## SnSi2 (space group P-3m1)
HSE06 results
calculated Eg (direct): 0.582 eV

## orthorhombic scandium gallium nitride ScGaN2 (space group Pmmn), (010) facet, 9.0 Å film
HSE06 results
calculated Eg (direct): 3.121 eV

## cotunnite-type SrH2 (space group Pnma), (001) facet, 7.2 Å film
PBEsol results
calculated Eg (direct): 2.995 eV

## monoclinic Sn4S3Se (space group Pm), ultrathin sheet, 2 layers
rev-vdW-DF2 results
calculated Eg (direct): 0.963 eV
experiment: SnS0.75Se0.25 (alloy, orthorhombic, Pnma): smallest direct gap = 1.2 eV (film, UV-Vis transmission)

## SiC2 (space group P-3m1), (11-20) surface, 4.4 Å film
HSE06@PBE results
remark: doubtful: the step to a band edge, which was taken from another method's bands, may not hold here
calculated Eg (direct): 0.948 eV

## WMoS2Se2 (space group Cm), sheet, 1 layer
HSE06@PBE results
calculated Eg (direct): 2.072 eV
experiment: WMoS2Se2 (alloy, P63/mmc): optical gap = 1.74 eV (nanostructure, UV-Vis absorbance)

## trigonal PbSbAsO6 (space group P312), (11-20) facet, 7.8 Å film
HSE06@PBE results
calculated Eg (direct): 4.046 eV

## rock-salt YN
LDA results
remark: doubtful: the gap is so narrow that the bands may be crossed or inverted
calculated Eg (direct): 0.480 eV
experiment: smallest direct gap = 1.45 eV (powder, optical absorption edge)

## HfSSe (space group P2/m)
GLLB-SC results
calculated Eg (direct): 1.369 eV

## BN, (110)-oriented slab, about 9 Å thick, with Al for the outermost B
HSE06@PBE results
calculated Eg (direct): 1.391 eV

## beta-TeO2 (space group Pbca), ultrathin sheet, 2 layers
PBEsol+D3(BJ) results
calculated Eg (direct): 2.210 eV
experiment: TeO2 (Pbca): band gap = 3.7 eV (nanostructure, 2 layers)

## trigonal magnesium beryllium oxide MgBeO2 (space group P3m1), (11-20) facet, 7.5 Å film
PBE results
calculated Eg (direct): 3.458 eV

## rock-salt BaO (space group Fm-3m), (001) surface, 16.8 Å film
LAK results
calculated Eg (direct): 2.499 eV
experiment: bulk BaO (NaCl type, Fm-3m): smallest direct gap = 3.98 eV (single crystal, 2 K, direct gap at X point)

## tetragonal SnGeS4 (space group I41/a), ultrathin sheet, 1 layer
HSE06@PBE results
calculated Eg (direct): 2.648 eV

## anatase-type ZrO2
TPSS results
calculated Eg (direct): 4.263 eV
experiment: ZrO2 (monoclinic, P21/c): smallest direct gap = 5.3 eV (electron energy loss spectroscopy)

## orthorhombic CuSi2N3 (space group Cmc21)
HSE06 results
calculated Eg (direct): 4.309 eV